Calculated properties

DFT (PBEsol) predicts that orthorhombic Ag3SeF2 in Immm, orthorhombic has a DOS near E_F (about ±0.4 eV) of 0.233 states/eV per atom.
DFT (PBEsol) predicts that neutral Vac_Cu (next to 4 Al and 8 Pt) in tetragonal RuPt4Cu2Al in P4/mmm, tetragonal (32-atom cell, from the pure elements) has an energy of formation of 0.93 eV.
DFT (PBEsol) gives a (11-20)-oriented trigonal SrBeSbH surface in P3m1, trigonal (4.2 Å film) a surface energy σ of 0.82 J m⁻².
HSE03 gives B20 nickel monosilicide in P213, cubic a DOS near E_F (about ±0.4 eV) of 0.269 states/eV per atom.
r2SCAN meta-GGA gives the (100) surface of RhPtNi2 in I-4m2 (5.5 Å film) a net magnetization of 0.76 μB per atom.
vdW-DF-C09 predicts that orthorhombic VIr5 in Cmmm, orthorhombic has a DOS near E_F (about ±0.2 eV) of 0.638 states/eV per atom.
r2SCAN meta-GGA gives a (10-11)-oriented AlB2-type titanium diboride surface (6.1 Å film) an avg. NN distance r_NN of 1.905 Å, a slab thickness between the outermost nuclei of 4.543 Å and a closest atom–atom distance of 1.701 Å.
HSE06 hybrid DFT gives a (100)-oriented orthorhombic Ti7Rh surface in Immm, orthorhombic (7.7 Å film) a calculated VBM–CBM gap of 0.00 eV.
mBEEF gives neutral N_i in tetragonal Co2NiAl3 in P4/mmm, tetragonal (24-atom cell, from the pure elements) (remark: doubtful: it includes the strain energy of another functional's geometry) an energy of formation of 1.78 eV.
As measured, Li7VN4 (P42/nmc) has a = 6.758, c = 4.882 Å (diffraction). DFT (PBEsol) predicts that alpha-lithium nitridovanadate has a cell parameter a of 6.694 Å and a lattice parameter c of 4.832 Å.
PET-OMAD-S (machine-learned potential) gives Nb7Ir6 in R-3m a formation energy from the elements of -0.47 eV/atom.
r2SCAN meta-GGA predicts that trigonal K2RuF6 in P-3m1, trigonal has a highest spin magnetic moment among all atomic sites of 1.319 Bohr magnetons.
PET-OMat-S (machine-learned potential) gives tetragonal LaCoAs2 in P4/nmm, tetragonal a formation energy from the elements of -0.86 eV/atom.
When bulk BaSF (C2/m) is measured, the band gap is 2.7 eV (optical reflectance). HSE12s gives a (100)-oriented monoclinic BaSF surface in C2/m, monoclinic (5.9 Å film) a calculated VBM–CBM gap of 2.87 eV.
RS-DDH predicts that CsRbMgMnF6 in Pmmm has a highest spin magnetic moment among all atomic sites of 4.667 Bohr magnetons.
DFT (PBEsol) predicts that neutral Vac_Cl (site 1 of 2) in orthorhombic potassium calcium chloride in Cmcm, orthorhombic (30-atom cell) has a net magnetic moment of the simulation cell (spin only) of 1 Bohr magnetons and a highest spin magnetic moment among all atomic sites of 0.059 Bohr magnetons.